Computed values

Formula & Symmetry & Theory & Remark & Result & experiment \\
\hline
Hf$_{2}$Zr$_{3}$SiCN$_{3}$ & Imm2 & PET-MAD-S 1.6 (machine-learned potential) & - & arithmetic mean of the Voigt and Reuss shear moduli 126.8 GPa; aggregate Young's modulus Y (VRH) 311.8 GPa; highest Γ-point phonon frequency of the simulation cell 582.4 1/cm; ν (Hill average) 0.230; longitudinal sound velocity v$_{l}$ (polycrystalline) 6.439 km s⁻¹; isotropic aggregate V$_{S}$ 3.815 km s⁻¹ & - \\
TiSiN$_{2}$O & P2$_{1}$ & PBE+U & - & arithmetic mean of the Voigt and Reuss shear moduli 44.67 GPa; aggregate Young's modulus Y (VRH) 114.2 GPa; ν (Hill average) 0.278 & - \\
CoNiB$_{2}$ & Amm2 & PET-OMat-S (machine-learned potential) & - & arithmetic mean of the Voigt and Reuss shear moduli 121.5 GPa; aggregate Young's modulus Y (VRH) 317.7 GPa & - \\
Cs2CdSeSO6 & R3m & SevenNet-l3i5+D3(BJ) (machine-learned potential) & - & arithmetic mean of the Voigt and Reuss shear moduli 16.22 GPa; aggregate Young's modulus Y (VRH) 42.33 GPa; highest Γ-point phonon frequency of the simulation cell 877.2 1/cm; ΔH$_{mix}$ relative to Cs$_{2}$CdSe$_{2}$O$_{6}$ (R$\bar{3}$m) and Cs$_{2}$CdS$_{2}$O$_{6}$ (R$\bar{3}$m) 4.320 meV/atom; ν (Hill average) 0.305; longitudinal sound velocity v$_{l}$ (polycrystalline) 3.483 km s⁻¹ & - \\
MgZnO$_{2}$ & P3m1 & SevenNet-l3i5 (machine-learned potential) & - & arithmetic mean of the Voigt and Reuss shear moduli 42.75 GPa; aggregate Young's modulus Y (VRH) 114.6 GPa; stiffness matrix element C11 185.6 GPa; stiffness matrix element C12 101.1 GPa; stiffness matrix element C13 86.79 GPa; stiffness matrix element C33 164.5 GPa & - \\
TiSnS$_{4}$ & Imma & DFT (PBEsol) & - & arithmetic mean of the Voigt and Reuss shear moduli 24.22 GPa; aggregate Young's modulus Y (VRH) 60.90 GPa; ν (Hill average) 0.257; longitudinal sound velocity v$_{l}$ (polycrystalline) 4.431 km s⁻¹; isotropic aggregate V$_{S}$ 2.534 km s⁻¹; Θ$_{D}$ (elastic) 300.8 K & - \\
Ni & Fm-3m & EAM (force field) & - & arithmetic mean of the Voigt and Reuss shear moduli 83.92 GPa; aggregate Young's modulus Y (VRH) 218.1 GPa; stiffness matrix element C11 241.1 GPa; stiffness matrix element C12 151.2 GPa; stiffness matrix element C44 127.3 GPa; ν (Hill average) 0.299 & shear modulus = 78 GPa (fcc), Young's modulus = 199.5 GPa (soft), C11 = 247 GPa (fcc, 300 K), C12 = 147.3 GPa (single crystal, 293 K, adiabatic), C44 = 123.5 GPa (fcc, single crystal, 300 K, adiabatic), Poisson's ratio = 0.31 (polycrystal, 295 K) \\
Nb$_{4}$TaVC$_{2}$N$_{4}$ & Cm & MACE-MPA-0 (machine-learned potential) & - & arithmetic mean of the Voigt and Reuss shear moduli 122.2 GPa; aggregate Young's modulus Y (VRH) 327.1 GPa; highest Γ-point phonon frequency of the simulation cell 566.2 1/cm; ΔH$_{mix}$ relative to Nb$_{2}$VCN$_{2}$ (Amm2) and Nb$_{2}$TaCN$_{2}$ (Amm2) 6.393 meV/atom; ν (Hill average) 0.338; longitudinal sound velocity v$_{l}$ (polycrystalline) 7.566 km s⁻¹ & - \\
HfSnSi2O8 & P1 & MACE-MPA-0 (machine-learned potential) & - & arithmetic mean of the Voigt and Reuss shear moduli 20.91 GPa; aggregate Young's modulus Y (VRH) 51.86 GPa; highest Γ-point phonon frequency of the simulation cell 1094 1/cm; ΔH$_{mix}$ relative to SnSiO$_{4}$ (C2) and HfSiO$_{4}$ (C2) 3.072 meV/atom; ν (Hill average) 0.240; longitudinal sound velocity v$_{l}$ (polycrystalline) 4.212 km s⁻¹ & - \\
Th8CdCu3 & P422 & SevenNet-0 (machine-learned potential) & - & arithmetic mean of the Voigt and Reuss shear moduli 14.67 GPa; aggregate Young's modulus Y (VRH) 41.35 GPa; highest Γ-point phonon frequency of the simulation cell 160.7 1/cm; ΔH$_{mix}$ relative to Th$_{2}$Cu (I4/mcm) and Th$_{2}$Cd (I4/mcm) 16.61 meV/atom; ν (Hill average) 0.409; longitudinal sound velocity v$_{l}$ (polycrystalline) 2.919 km s⁻¹ & - \\
AlIn$_{3}$Ga$_{2}$Sb$_{6}$ & P1 & PET-OMAD-S (machine-learned potential) & - & arithmetic mean of the Voigt and Reuss shear moduli 21.11 GPa; aggregate Young's modulus Y (VRH) 54.71 GPa; highest Γ-point phonon frequency of the simulation cell 289.7 1/cm; ΔH$_{mix}$ relative to In$_{2}$GaSb$_{3}$ (Cc) and Al$_{2}$GaSb$_{3}$ (Cc) 2.628 meV/atom; ν (Hill average) 0.296; calculated Vickers hardness (empirical relation) 3.188 GPa & - \\
Sn$_{4}$GeCSi$_{10}$ & Cm & SevenNet-0 (machine-learned potential) & - & arithmetic mean of the Voigt and Reuss shear moduli 23.06 GPa; aggregate Young's modulus Y (VRH) 61.69 GPa; highest Γ-point phonon frequency of the simulation cell 548.0 1/cm; ΔH$_{mix}$ relative to Sn$_{2}$GeSi$_{5}$ (Cm) and Sn$_{2}$CSi$_{5}$ (Cm) 39.62 meV/atom & - \\
Zn3NiTiSiO8 & R3m & CHGNet 0.3.0 (machine-learned potential) & - & arithmetic mean of the Voigt and Reuss shear moduli 48.73 GPa; aggregate Young's modulus Y (VRH) 132.9 GPa; highest Γ-point phonon frequency of the simulation cell 728.3 1/cm; ΔH$_{mix}$ relative to Ni$_{4}$TiSiO$_{8}$ (F$\bar{4}$3m) and Zn$_{4}$TiSiO$_{8}$ (F$\bar{4}$3m) -9.848 meV/atom; ν (Hill average) 0.364; longitudinal sound velocity v$_{l}$ (polycrystalline) 6.635 km s⁻¹ & - \\
TiCo$_{6}$Si$_{2}$Ge$_{4}$ & P$\bar{6}$m2 & PET-OMat-S (machine-learned potential) & - & arithmetic mean of the Voigt and Reuss shear moduli 107.3 GPa; aggregate Young's modulus Y (VRH) 268.5 GPa; highest Γ-point phonon frequency of the simulation cell 420.5 1/cm; ΔH$_{mix}$ relative to TiCo$_{6}$Ge$_{6}$ (P6/mmm) and TiCo$_{6}$Si$_{6}$ (P6/mmm) -0.913 meV/atom; ν (Hill average) 0.251; longitudinal sound velocity v$_{l}$ (polycrystalline) 6.510 km s⁻¹ & - \\
rock-salt calcium telluride & - & DFT (PBEsol) & - & arithmetic mean of the Voigt and Reuss shear moduli 25.37 GPa; aggregate Young's modulus Y (VRH) 62.99 GPa; stiffness matrix element C11 94.09 GPa; stiffness matrix element C12 13.86 GPa; stiffness matrix element C44 18.51 GPa; ν (Hill average) 0.241 & - \\
WMo$_{2}$Si$_{6}$ & C222 & DFT-LDA & doubtful & arithmetic mean of the Voigt and Reuss shear moduli 161.0 GPa; aggregate Young's modulus Y (VRH) 391.9 GPa; ν (Hill average) 0.217; longitudinal sound velocity v$_{l}$ (polycrystalline) 7.634 km s⁻¹; isotropic aggregate V$_{S}$ 4.588 km s⁻¹; Θ$_{D}$ (elastic) 640.4 K & - \\
Sr$_{2}$HfZrO$_{6}$ & P4/mmm & DFT (PBEsol) & - & arithmetic mean of the Voigt and Reuss shear moduli 99.96 GPa; aggregate Young's modulus Y (VRH) 250.9 GPa; stiffness matrix element C11 297.1 GPa; stiffness matrix element C12 138.7 GPa; stiffness matrix element C13 75.89 GPa; stiffness matrix element C33 359.4 GPa & - \\
ZnCdSe2 & P-4m2 & PBE+D3(BJ) & - & arithmetic mean of the Voigt and Reuss shear moduli 15.40 GPa; aggregate Young's modulus Y (VRH) 39.46 GPa & - \\
CsTlClBr & P4mm & PET-OMAD-S (machine-learned potential) & - & arithmetic mean of the Voigt and Reuss shear moduli 4.32 GPa; aggregate Young's modulus Y (VRH) 11.60 GPa; stiffness matrix element C11 21.98 GPa; stiffness matrix element C12 16.14 GPa; stiffness matrix element C13 4.25 GPa; stiffness matrix element C33 20.54 GPa & - \\
Cd$_{4}$Te$_{3}$Se & P$\bar{4}$3m & MACE-MPA-0 (machine-learned potential) & - & arithmetic mean of the Voigt and Reuss shear moduli 11.86 GPa; aggregate Young's modulus Y (VRH) 31.88 GPa; ΔH$_{mix}$ relative to CdTe (F$\bar{4}$3m) and CdSe (F$\bar{4}$3m) 10.94 meV/atom; ν (Hill average) 0.344; longitudinal sound velocity v$_{l}$ (polycrystalline) 3.041 km s⁻¹; isotropic aggregate V$_{S}$ 1.482 km s⁻¹ & - \\
AuAlC$_{2}$N$_{4}$ & C2/m & PET-OMat-S (machine-learned potential) & - & arithmetic mean of the Voigt and Reuss shear moduli 46.07 GPa; aggregate Young's modulus Y (VRH) 117.6 GPa; ν (Hill average) 0.277; longitudinal sound velocity v$_{l}$ (polycrystalline) 5.385 km s⁻¹; isotropic aggregate V$_{S}$ 2.992 km s⁻¹; Θ$_{D}$ (elastic) 430.2 K & - \\
Nb3W3C5 & Cm & PET-MAD-S 1.6 (machine-learned potential) & - & arithmetic mean of the Voigt and Reuss shear moduli 121.9 GPa; aggregate Young's modulus Y (VRH) 260.7 GPa; ν (Hill average) 0.070 & - \\
Cd4TeSSe2 & Cm & DFT (PBE) & - & arithmetic mean of the Voigt and Reuss shear moduli 14.46 GPa; aggregate Young's modulus Y (VRH) 39.05 GPa; highest Γ-point phonon frequency of the simulation cell 237.4 1/cm; ΔH$_{mix}$ relative to Cd$_{2}$SSe (Cm) and Cd$_{2}$TeSe (Cm) 12.48 meV/atom; ν (Hill average) 0.350; longitudinal sound velocity v$_{l}$ (polycrystalline) 3.458 km s⁻¹ & - \\
Al$_{4}$As$_{3}$P & Cm & GFN1-xTB (tight binding) & - & arithmetic mean of the Voigt and Reuss shear moduli 30.31 GPa; aggregate Young's modulus Y (VRH) 79.14 GPa; highest Γ-point phonon frequency of the simulation cell 393.1 1/cm; ΔH$_{mix}$ relative to AlAs (P63mc) and AlP (P63mc) -19.21 meV/atom; ν (Hill average) 0.305; calculated Vickers hardness (empirical relation) 4.577 GPa & - \\